crystal; space group; lab value; method; volume [Å³ per atom]
C15 ZrMo₂; -; volume 18.36 Å³/atom (diffraction); vdW-DF3-opt2; 18.0
double perovskite Cs2NaFeCl6; Fm-3m; volume 27.64 Å³/atom (300 K, diffraction); MS2; 27.8
hexagonal tungsten carbide; -; volume 10.32 Å³/atom (diffraction); LAK; 10.6
anti-ReO3 copper nitride; -; volume 13.87 Å³/atom (diffraction); rVV10; 14.3
chromium germanium carbide MAX phase; P6₃/mmc, hexagonal; -; r²SCAN+D4; 11.6
Tl2Hg3Te4; C2/c; volume 31.42 Å³/atom (293 K, diffraction); r²SCAN+D4; 33.6
chalcopyrite cadmium germanium phosphide; I4̄2d, tetragonal; volume 22.15 Å³/atom (diffraction); PBE0; 22.4
orthorhombic strontium hydroxide; Pnma, orthorhombic; -; r²SCAN+D4; 11.5
tetragonal Ru₂Ge₃; -; volume 14.76 Å³/atom (diffraction); BLYP; 16.6
cubic Ba₄Ag₃Ge₂₀; Pm3̄n, cubic; volume 23.59 Å³/atom (diffraction); HSE06; 24.0
tetragonal Cd₁₂Ge₁₇B₈O₅₈; P4̄, tetragonal; volume 11.02 Å³/atom (293 K, diffraction); PBE; 11.6
B1 cesium fluoride; -; volume 27.11 Å³/atom (diffraction); MACE-MPA-0 (a learned potential that was trained on PBE), at its own relaxed structure and not DFT's; 28.2